Crystal & Space group & System & Theory & Remark & Bulk modulus [GPa] & expt. \\
\hline
Sn3Ge4Si3 & R3m & - & PET-OMat-S (machine-learned potential) & - & 54 & - \\
NbAs & I41md & - & r2SCAN & - & 171 & bulk modulus = 180 GPa (tetragonal, high-pressure XRD) \\
FePd$_{2}$Ni$_{3}$ & P4mm & - & EAM (force field) & - & 152 & - \\
B$_{4}$N$_{3}$P & P-6m2 & - & LDA & - & 110 & - \\
B2 NiAl & - & - & LDA & - & 181 & bulk modulus = 166 GPa \\
diamond-cubic Ge & Fd-3m & - & GFN1-xTB (tight binding) & - & 70 & bulk modulus = 77.2 GPa (diamond, 298 K) \\
post-perovskite CaRuO$_{3}$ & - & - & PBEsol & - & 178 & - \\
Cr$_{2}$HfCN$_{2}$ & I4/mmm & - & SevenNet-l3i5 (machine-learned potential) & not the ground state & 274 & - \\
Al$_{3}$PAs$_{2}$ & Cmc2$_{1}$ & - & GFN1-xTB (tight binding) & - & 68 & - \\
PdCd & P-6m2 & lattice fixed to that of AgCd & CHGNet 0.3.0 (machine-learned potential) & - & 51 & - \\
Li$_{2}$Mg$_{2}$CO & R3m & - & MACE-MPA-0+D3(BJ) (machine-learned potential) & - & 92 & - \\
GeSSe & P3m1 & - & LDA & - & 47 & - \\
Ta2NbN3 & R32 & - & LDA & - & 372 & - \\
Sr2ZrSnO6 & Amm2 & - & rigid-ion Morse (force field) & doubtful & 168 & - \\
MnCoPd$_{3}$Ni$_{3}$ & P-4m2 & - & MACE-MPA-0 (machine-learned potential) & not the ground state & 170 & - \\
Cd$_{2}$ZnS$_{3}$ & P3m1 & - & PET-OMAD-S (machine-learned potential) & - & 64 & - \\
AlGa$_{2}$P$_{2}$As & Imm2 & - & GFN1-xTB (tight binding) & - & 65 & - \\
In3GaAs2Bi2 & P-4m2 & on the lattice of In3GaAs2Sb2 & PBE & - & 50 & - \\
Sn4C3Ge & P-43m & - & LDA & - & 108 & - \\
CdCu3S4 & P3m1 & - & PET-MAD-S 1.6 (machine-learned potential) & - & 79 & - \\
Ca$_{2}$PbCl$_{6}$ & P-3m1 & - & PBE & - & 38 & - \\
Cs$_{3}$CdCl$_{5}$ & I4/mcm & - & PBEsol & - & 13 & - \\
Ga7PSb6 & R3m & - & PET-OMat-S (machine-learned potential) & - & 46 & - \\
Sc3GaGe & Pm-3m & - & rev-vdW-DF2 & - & 58 & - \\
Fe$_{3}$Rh$_{3}$AsP$_{2}$ & Pm & - & MACE-MPA-0 (machine-learned potential) & - & 187 & - \\
Th$_{5}$Sb$_{3}$ & P6$_{3}$/mcm & - & SevenNet-l3i5 (machine-learned potential) & - & 72 & - \\
Al$_{2}$AgCuCl$_{8}$ & P-4 & - & SevenNet-l3i5 (machine-learned potential) & - & 8 & - \\
NbP & I4$_{1}$md & - & PBE & - & 189 & bulk modulus = 207 GPa (synchrotron XRD in a diamond anvil cell) \\
TlCl & Fm-3m & - & PBE+SOC & - & 18 & TlCl (CsCl type, Pm-3m): bulk modulus = 24.04 GPa (single crystal, 300 K, adiabatic, ultrasonic pulse) \\
Ti$_{3}$PtSi$_{4}$ & Pm & - & PET-OMat-S (machine-learned potential) & - & 139 & - \\
HfSnS$_{4}$ & P-3m1 & - & PBE+D3(BJ) & - & 37 & - \\
ScInN$_{2}$ & R-3m & - & SevenNet-l3i5 (machine-learned potential) & - & 174 & - \\